Computed values

## trigonal ZrSnPtS6 (zirconium tin platinum sulfide) (P3m1, no. 156)
rVV10 results
elastic constant C13: 18.16 GPa
elastic constant C33: 37.45 GPa
elastic constant C44: 12.12 GPa
Poisson's ratio (Hill average): 0.250

## rhombohedral NaSbTe2 (R3m, no. 160)
PET-OMat-S (machine-learned potential) results
volume: 32.9 Å³ per atom

## hexagonal NbMo2Se2Te4 (P-6m2, no. 187)
r2SCAN+rVV10 results
density of states within about 0.2 eV of the Fermi level: 0.495 states/eV per atom

## Au3Cu2 (C2/m)
r²SCAN results
lattice constant a: 8.457 Å
lattice constant b: 4.017 Å
lattice constant c: 5.902 Å
density: 15.64 g/cm³
mean distance to the nearest neighbour: 2.675 Å
β of the conventional cell: 130.5 °

## rhombohedral Sr-Au-Zn compound SrAu2Zn (R-3m, no. 166), in the SrRh2Zn lattice
WC results
density of states within about 0.2 eV of the Fermi level: 0.390 states/eV per atom
mean Fermi velocity: 7.924 10⁵ m/s

## monoclinic ordered YSi0.75Ge1.25 (C2, no. 5)
r²SCAN results
mean distance from Si to its 3 nearest neighbours: 2.460 Å
mean distance from Ge to its 3 nearest neighbours: 2.494 Å

## rhombohedral Co-Ni-Pd compound CoNi2Pd (R-3m, no. 166)
PBEsol+DMFT results
largest lasting moment of a d shell in the paramagnet: 1.314 μB
largest instantaneous moment of a d shell: 1.791 μB
mass enhancement of the quasiparticles: 2.913

## orthorhombic SnO2 (tin oxide) (Pbca, no. 61), biaxially strained by +1% in the (001) plane
PBEsol results
energy relative to the unstrained cell: 2.450 meV/atom
mean in-plane stress, positive in tension: 3.452 GPa

## FePtNi (I4mm)
LDA results
density of states within about 0.2 eV of the Fermi level: 0.862 states/eV per atom
mean Fermi velocity: 3.789 10⁵ m/s
spin polarisation near the Fermi level: -39.67 %
largest spin moment on one atom: 2.643 μB

## tetragonal Ca-Au-Cu compound Ca4AuCu (I422, no. 97), biaxially strained by -1% in the (001) plane
HSE06 results
calculated band gap: 0.00 eV

## orthorhombic AlBP2 (Pmn2_1, no. 31), [100] axis strained uniaxially by +1.5%
PET-OMat-S (machine-learned potential) results
energy relative to the unstrained cell: 2.004 meV/atom
uniaxial stress, positive in tension: 2.681 GPa

## trigonal Y-Hf-Zr compound YHfZr (P3m1, no. 156)
PBEsol results
bulk modulus: 72 GPa

## α-SnSe (Pnma, no. 62), under +4.5% shear between [010] and [100]
rVV10 results
calculated smallest direct gap: 0.809 eV
experimental value: unstrained SnSe (orthorhombic layered Pmcn, Pnma): smallest direct gap 1.05 eV (300 K, polarised white-light reflection/transmission)

## Ge7C (Amm2), +1.6% biaxial strain in the (001) plane
r²SCAN results
lowest optical phonon at the zone centre (negative if imaginary): 63.23 cm⁻¹

## rhombohedral GeSn2S6 (R-3, no. 148)
rVV10 results
bulk modulus: 38 GPa

## tetragonal Mg-Zr-Al compound MgZr2Al (P4/mmm, no. 123)
PBEsol results
density of states within about 0.2 eV of the Fermi level: 0.823 states/eV per atom
mean Fermi velocity: 3.259 10⁵ m/s
shear modulus (Hill average): 44.91 GPa
Young's modulus (Hill average): 115.5 GPa
elastic constant C11: 140.3 GPa
elastic constant C12: 62.16 GPa